Simulation summary

PBEsol+D3(BJ) run on trigonal MgZn7S7Se [#156] finished: theoretical band gap = 1.7 eV
B1WC run on orthorhombic HfTe5 (hafnium telluride) [#63] finished: theoretical band gap = 0.3 eV; vs lab value: band gap 0.01 eV (single crystal, 4.2 K, magneto-infrared Landau level spectroscopy)
DFT-HSE06 run on Ti3Si4C7 [R3m], at 4.5 GPa finished: theoretical band gap = 1.5 eV
DFT-HSE06 run on tetragonal YHg2Al2 intermetallic [#139], in the unit cell of YAu2Al2 finished: theoretical band gap = 0.0 eV
HISS run on C4H11NO2S [Pmn21], +2.25% shear strain between [100] and [001] finished: theoretical band gap = 8.6 eV
PBEsol+DMFT run on orthorhombic HfTi2B4 (hafnium titanium boride) [#71] finished: theoretical band gap = 0.0 eV
HSEsol+SOC run on cubic AuCuGaAl intermetallic [#216], in the unit cell of NiCuGaAl finished: theoretical band gap = 0.0 eV
DFT-HSE06 run on rhombohedral Cd2InTaO6 (cadmium indium tantalum oxide) [#146], in the unit cell of Mn2InTaO6 finished: theoretical band gap = 4.1 eV
MS-B86bl run on TiAu4 [I4/m], +1.5% uniaxial strain along [100], other dimensions held finished: theoretical band gap = 0.0 eV
LAK run on SnSTe [R-3m] finished: theoretical band gap = 0.0 eV
DFT-r2SCAN run on CoNi2In [P4/mmm] finished: theoretical band gap = 0.0 eV
DFT-HSE06 run on Mg4Sn3 [Immm], at 1 GPa finished: theoretical band gap = 0.0 eV
DFT-PBEsol run on tetragonal CdSnZn2Te4 (cadmium tin zinc telluride) [#82], +1.5% biaxial strain in (001), no Poisson relaxation finished: theoretical band gap = 0.3 eV
BLYP+D3 run on trigonal NaLiZnS2 (sodium lithium zinc sulfide) [#156], +0.75% (0001) biaxial strain finished: theoretical band gap = 2.0 eV; vs lab value: unstrained NaLiZnS2 (alloy, P-3m1): band gap 3.41 eV (UV-Vis transmission)
SCAN+rVV10 run on trigonal InGaWO6 (indium gallium tungsten oxide) [#163], -0.5% uniaxial deformation along [0001] finished: theoretical band gap = 3.1 eV
DFT-HSE06 run on rhombohedral Cd7HgS7Se [#160], +1% uniaxial deformation along [0001] finished: theoretical band gap = 1.1 eV